Computed values

GAM run on Al (P6/mmm) finished: atomic volume = 15.7 Å^3/atom; vs measured: Al (Fm-3m): volume = 16.60 Å³/atom (diffraction)
DFT (PBEsol) run on Cs3KAuCl3 (P4/mmm) finished: atomic volume = 40.0 Å^3/atom
rVV10 run on NbMoSe3Te (P3m1), biaxially strained by -2% in the (0001) plane finished: atomic volume = 22.7 Å^3/atom
HSE06 hybrid DFT run on Ta2V3C2N3 (P-6m2) finished: atomic volume = 9.6 Å^3/atom
DFT (PBEsol) run on Ca2AsF (Pmmn) finished: atomic volume = 21.8 Å^3/atom
PET-MAD-S 1.6 (machine-learned potential) run on Ra2SeF2 (I4/mmm) finished: atomic volume = 27.7 Å^3/atom
DFT (PBEsol) run on SrGeF (R-3m) finished: atomic volume = 20.4 Å^3/atom
DFT (PBEsol) run on La2MnO4 (I4/mmm) (remark: not the ground state) finished: atomic volume = 14.2 Å^3/atom
MACE-MPA-0 (machine-learned potential) run on Sr2IrCd (Cm) finished: atomic volume = 36.4 Å^3/atom
HSE06 hybrid DFT run on ScW (P4/nmm) finished: atomic volume = 19.8 Å^3/atom
PET-OMat-S (machine-learned potential) run on Mn4CN (Fdd2) finished: atomic volume = 9.8 Å^3/atom
HSE06+D3 run on Al4TeSeS2Br4 (P1) finished: atomic volume = 30.3 Å^3/atom